Simulation summary

AgAuCl6CsK in F-43m, no. 216 by PET-OMAD-S (machine-learned potential) → ΔE_f -1.1 eV per atom
Sb2Se2Te in R3m by PBE+D3(BJ) → ΔE_f -0.2 eV per atom
Si4TiZr in F222, no. 22 by DFT (PBE) → ΔE_f -0.5 eV per atom
Fe6Si6Zr in P6/mmm, no. 191 by PET-OMat-S (machine-learned potential) (remark: not the ground state) → ΔE_f -0.5 eV per atom
GaIn5N6 in Cm, no. 8 by DFT (PBE) → ΔE_f 0.1 eV per atom
GeHfO8Zr2 in Cm, no. 8 by SevenNet-0 (machine-learned potential) → ΔE_f -2.9 eV per atom
CdHf4Pt in C2/m, no. 12 by DFT-LDA (remark: doubtful: it includes the strain energy of another functional's geometry) → ΔE_f -0.4 eV per atom
GeS4Sn in P-3m1, no. 164 by r2SCAN+rVV10 (remark: doubtful: it includes the strain energy of another functional's geometry) → ΔE_f -0.4 eV per atom
Zr4AlN3 in P63/mmc by DFT (PBE) → ΔE_f -1.5 eV per atom
Co5Fe6Pt in Pmmm, no. 47 by rSCAN (remark: doubtful: it includes the strain energy of another functional's geometry) → ΔE_f -0.2 eV per atom
CuILuSb in P3m1, no. 156 by PET-OMat-S+D3(BJ) (machine-learned potential) → ΔE_f -0.3 eV per atom
4H-SZn, P63mc starting geometry (form 1) by DFT-LDA (remark: doubtful: it includes the strain energy of another functional's geometry) → ΔE_f -0.9 eV per atom [experiment: SZn (F-43m): formation enthalpy = -206 kJ/mol (298 K, thermochemical tables)]
Cu2Sc in I4/mmm, no. 139 by PET-OMAD-S (machine-learned potential) → ΔE_f -0.3 eV per atom
GeLi4O10SiTi2 in P-4m2, no. 115 by WC (remark: doubtful: it includes the strain energy of another functional's geometry) → ΔE_f -2.5 eV per atom
AlBGa2P4 in R3m, no. 160 by DFT (PBEsol) → ΔE_f -0.3 eV per atom
CNNbTa in Pm, no. 6 by r2SCAN meta-GGA → ΔE_f -0.5 eV per atom
HfN2Zr in Fdd2, no. 43 by PBE+rVV10L (remark: doubtful: it includes the strain energy of another functional's geometry) → ΔE_f -1.8 eV per atom
NbO4Ti in I-4m2, no. 119 by RPBE (remark: doubtful: it includes the strain energy of another functional's geometry) → ΔE_f -2.6 eV per atom
FeGePtSi in P21, no. 4 by DFT (PBE) (remark: doubtful) → ΔE_f -0.3 eV per atom
Co4Ni4Ge3Si5 in Pm by r2SCAN meta-GGA → ΔE_f -0.3 eV per atom
cubic LaO3Ti in Pm-3m, no. 221 by DFT (PBE) → ΔE_f -3.2 eV per atom
Al2GaN3 in Cm, no. 8, Cm chemical order, 44% hetero-pairs by DFT (PBE) (remark: doubtful: it includes the strain energy of another functional's geometry) → ΔE_f -1.0 eV per atom
AlN6Sc2Y3 in P3m1, no. 156 by DFT (PBEsol) (remark: doubtful: it includes the strain energy of another functional's geometry) → ΔE_f -1.7 eV per atom
18H-CSi by DFT (PBEsol) → ΔE_f -0.3 eV per atom [experiment: CSi (3C, F-43m): formation enthalpy = -62.7 kJ/mol (298 K)]
Ca2NiMoO6 in Fm-3m by PBE+U → ΔE_f -2.4 eV per atom
Pb2SSe in C2/c, no. 15 by DFT-LDA → ΔE_f -0.6 eV per atom
MgCuPBr in R3m by PBE+D3(BJ) → ΔE_f -0.6 eV per atom
Fe2Ir2O7 in Fd-3m, no. 227 by PBE+U → ΔE_f -1.3 eV per atom
Rb2PbPBr in Cmmm by PW91 (remark: doubtful: it includes the strain energy of another functional's geometry) → ΔE_f -0.6 eV per atom
Fe7Ga16Zr6 in I4/mmm, no. 139 by DFT (PBE) → ΔE_f -0.3 eV per atom
Hg5S4Se in Cm, no. 8 by MACE-MPA-0 (machine-learned potential) → ΔE_f -0.2 eV per atom
AlAs4GaIn2 in I-4, no. 82 by PET-OMat-S (machine-learned potential) → ΔE_f -0.3 eV per atom